Calculated properties

With DFT (PBE), we obtain for tetragonal SbBO₄ (I4₁/amd) a magnetic moment of 0.0 μB per atom.
Calculations on rhombohedral Sr₂BeN₂ (R-3m) with DFT (r2SCAN) yield a theoretical smallest valence-to-conduction band separation at the same k-point of 1.94 eV.
Calculations on Na6MgTiO4(N3)4 (P2/m) with r2SCANh yield a formation energy from the elements of -0.9 eV atom⁻¹.
Calculations on orthorhombic K₂PtTe₂ (Immm) with hybrid DFT (HSE06) yield a theoretical band-gap energy of 1.5 eV.
Calculations on rhombohedral Mn₂GeRuO₆ (R-3) with r2SCAN+U (remark: the magnetic order is undecided) yield a largest atomic magnetic moment of 4.16 μB, a saturation magnetic polarisation Js of 0.00 T, an absolute DOS spin polarization at EF of 0.0 % and an energy advantage of parallel spin alignment over the best alternative arrangement of -1 meV per magnetic atom.
Calculations on K2Ag2ZrTe4 (C222) with hybrid DFT (HSE06) yield a magnetic moment of 0.0 μB per atom.
Calculations on hexagonal Na₂O₂ (P-62m) with the RPA on the volume (on PBEsol's orbitals) yield a RPA atomic volume of 12.34 Å3/atom. As measured, it has a volume of 12.48 Å³/atom (diffraction).
Calculations on hexagonal YNbN₂ (P6₃/mmc) with the RPA on formation and cohesion (on PBEsol's orbitals) yield an ACFDT-RPA formation energy of -1.55 eV atom⁻¹.
With DFT (r2SCAN), we obtain for trigonal Li₄CaMgO₄ (P-3m1) a formation energy from the elements of -2.4 eV atom⁻¹.
Calculations on orthorhombic MgFeB₄ (Pbam) with DFT (r2SCAN) yield a largest atomic magnetic moment of 1.07 μB, a saturation magnetic polarisation Js of 0.00 T, an absolute DOS spin polarization at EF of 0.0 % and an energy advantage of parallel spin alignment over the best alternative arrangement of -40.2 meV per magnetic atom.
Calculations on orthorhombic CsRaI₃ (Pnma) with DFT (PBE) yield a D_calc of 4.12 g/cm³ and a cohesive energy Ec of 2.88 eV atom⁻¹.
With DFT (r2SCAN), we obtain for hexagonal ScMoB₄ (P6/mmm) a D_calc of 5.54 g/cm³, a decomposition energy (negative if stable) of 74 meV/atom, a cohesive energy Ec of 6.44 eV atom⁻¹ and a DOS(EF) of 0.31 per eV per atom.
With r2SCAN+U, we obtain for monoclinic Cs₂CrVF₆ (C2/m) a D_calc of 4.28 g/cm³ and a decomposition energy (negative if stable) of 70 meV/atom.
Calculations on orthorhombic CsCr₂F₆ (Imma) with hybrid DFT (HSE06) yield a magnetic moment of 0.8 μB per atom.
Calculations on trigonal NaNi₃AlO₈ (P-3m1) with r2SCAN+rVV10 yield a magnetic moment of 0.0 μB per atom.
With DFT (PBE), we obtain for NaNdTe2 (R-3m) (remark: 4f moments left out) a magnetic moment of 0.0 μB per atom.
Calculations on orthorhombic NiFe₂Se₃ (Pmmn) with DFT (PBEsol) yield a D_calc of 6.26 g/cm³ and a DOS(EF) of 0.75 per eV per atom.
With DFT (r2SCAN), we obtain for cubic Y₂HgS₄ (Fd-3m) a formation energy from the elements of -1.8 eV atom⁻¹.
With r2SCAN+rVV10, we obtain for rhombohedral Li₃Ac₃P₄ (R-3m) a D_calc of 5.74 g/cm³, a decomposition energy (negative if stable) of 5 meV/atom and a cohesive energy Ec of 4.42 eV atom⁻¹.
With DFT (r2SCAN), we obtain for tetragonal NaEuCu₂F₈ (I422) a D_calc of 5.00 g/cm³, a decomposition energy (negative if stable) of -10 meV/atom and a cohesive energy Ec of 4.27 eV atom⁻¹.
With DFT (LDA), we obtain for chalcopyrite CuBS₂ (compare: elements) a DFT-LDA atomic volume of 13.41 Å3/atom and a LDA-calculated formation enthalpy ΔHf at 0 K of -0.455 eV atom⁻¹.
Calculations on rhombohedral ScAlSe₃ (R3c) with hybrid DFT (HSE06) yield a theoretical band-gap energy of 2.2 eV.
With r2SCAN+rVV10, we obtain for rhombohedral CsLiSc₂S₄ (R-3m) a formation energy from the elements of -2.0 eV atom⁻¹.
With r2SCAN+U, we obtain for trigonal Li₂MnO₃ (P31m) a volume of 9 Å3/atom. In experiments on Li2MnO3 (C2/m), the volume is 8.24 Å³/atom (diffraction).
Calculations on orthorhombic K₂S₂O₇ (Imm2) with hybrid DFT (HSE06) yield a formation energy from the elements of -1.7 eV atom⁻¹. Measurements on K2S2O7 (C2/c) find a formation enthalpy of -1986.6 kJ/mol (298 K).
Calculations on cubic Co₃PtN (Pm-3m) with DFT (r2SCAN) yield a theoretical band-gap energy of 0.0 eV.
Calculations on AuOBr (P3m1) with r2SCAN+rVV10 yield a theoretical band-gap energy of 0.9 eV.
Calculations on K2CuPtO4 (Cmmm) (element: Cu) with PBEsol+U+V (U and V by linear response) yield a largest atomic magnetic moment from PBEsol+U+V of 0.64 μB.
With hybrid DFT (HSE06), we obtain for hexagonal CsPbF₃ (P6₃/mmc) a formation energy from the elements of -2.4 eV atom⁻¹.
With r2SCAN+U, we obtain for monoclinic BaMo₂(PO₄)₃ (Cc) a formation energy from the elements of -2.6 eV atom⁻¹.
Calculations on tetragonal Tl₂FeAlO₄ (I-4) with r2SCAN+rVV10 yield a formation energy from the elements of -1.8 eV atom⁻¹.
With DFT (PBE), we obtain for cubic Ca₂IrAu (Fm-3m) a volume of 22 Å3/atom.